* α-Si3N4 (space group P31c), +1% biaxial strain in the (0001) plane: GGA-PBEsol calculated smallest direct gap 4.400 eV; vs experiment: unstrained Si3N4 (P31c): optical gap = 5.6 eV (powder, diffuse reflectance edge)
* tetragonal ordered SnSe0.5Te0.5 (space group P4/mmm), external pressure of 1.5 GPa: GGA-PBEsol volume 28 Å³ per atom
* trigonal Cd6S3SeTe2 (space group P3m1): Stillinger-Weber (force field) bulk modulus 51 GPa
* monoclinic MgHfO3 (magnesium hafnate) (space group C2/m), in the MgTiO3 lattice: GGA-PBE mean distance to the nearest neighbour 1.940 Å, mean distance from the Hf site to its 4 nearest neighbours 1.934 Å
* HfSiO4 (space group R-3m): r²SCAN calculated smallest direct gap 2.203 eV
* wurtzite beryllium selenide: GGA-PBEsol lowest optical phonon at the zone centre (negative if imaginary) 94.86 cm⁻¹, mean electronic relative permittivity 6.122, long-wavelength refractive index (mean over directions) 2.474, birefringence (extraordinary less ordinary index) 0.032; vs experiment: BeSe (F-43m): electronic permittivity = 6.1
* rhombohedral InAlO3 (space group R3c), (0001)-plane biaxial strain: +2%: DFT-LDA volume 10 Å³ per atom
* δ′-NbN (space group P63/mmc), started as P63/mmc: WC density of states within about 0.2 eV of the Fermi level 0.209 states/eV per atom, mean Fermi velocity 4.530 10⁵ m/s
* CdS (space group P63mc), -0.75% uniaxial strain along [0001]: HSE06@PBE calculated band gap 2.1 eV; vs experiment: unstrained CdS (wurtzite, zincblende): band gap = 2.42 eV (300 K, direct)
* WSSe, 2D slab: HSE06@PBE calculated smallest direct gap 2.264 eV
* trigonal ordered HgS0.375Se0.375Te0.25 (space group P3m1): DFT-LDA volume 28 Å³ per atom
* cubic perovskite lanthanum manganite: GGA-PBE lattice constant a 3.903 Å, density 6.757 g/cm³, mean distance to the nearest neighbour 2.113 Å, shortest distance from O to its first shell of neighbours 1.951 Å, longest distance from O to its first shell of neighbours 1.951 Å; vs experiment: LaMnO3 (distorted perovskite, pseudocubic): density = 6.89 g/cm³ (calculated from crystal structure)
* orthorhombic MnNi2Zn (space group Pmmm), [010], [100] shear strain component = +3%: r2SCAN+rVV10 magnetic moment 1.2 μB per atom
* normal spinel magnesium gallate: GGA-PBEsol (remark: doubtful: it includes the strain energy of another functional's geometry) energy relative to the Imma structure 4.05 meV/atom
* orthorhombic PbGe3 (space group Cmcm), in the SnGe3 lattice: PET-OMat-S (machine-learned potential) (remark: without LO-TO splitting) highest zone-center phonon 260 cm⁻¹
* rock-salt VO (space group Fm-3m), on the lattice of VN: HSE calculated band gap 0.0 eV